TaReSe3Te in P3m1, at 6 GPa / LDA / magnetic moment per atom 0.0 μ_B/atom
Nb3CrN4 in C2/m / PBEsol (remark: not the ground state) / magnetic moment per atom 0.3 μ_B/atom
Hg2NiF4 in Imma, #74 / r²SCAN / magnetic moment per atom 0.3 μ_B/atom
TiCo2Mn in Fm-3m, #225 / LDA / magnetic moment per atom 1.2 μ_B/atom
monostrontium ruthenate (SrRuO3) in Pm-3m, #221, pressurized to 10 GPa / r²SCAN / magnetic moment per atom 0.4 μ_B/atom; vs experiment: SrRuO3 (orthorhombic distorted perovskite (GdFeO3 type), Pnma) at ambient pressure: saturation moment per atom 0.28 μB (high-field magnetization)
CoNiCu2 in P3m1 / PBEsol / magnetic moment per atom 0.5 μ_B/atom
VNbC2 in P-6m2, #187, biaxial ε∥ = -3%, (0001) plane / PBE / magnetic moment per atom 0.1 μ_B/atom
KVF5 in Pmc2_1, #26 / PBE+U / magnetic moment per atom 0.0 μ_B/atom
MnMoN2 in P6_3/mmc, #194 / AM05 / magnetic moment per atom 0.5 μ_B/atom
ZrCr2Pd9 in I4/mmm / PBE / magnetic moment per atom 0.0 μ_B/atom
CuCl2, sheet, -1.5% uniaxial strain in its plane, at right angles to a shortest lattice vector / r²SCAN (remark: doubtful) / magnetic moment per atom 0.3 μ_B/atom
Fe3Co4PtPd4 in Pmm2, #25 / r²SCAN / magnetic moment per atom 1.5 μ_B/atom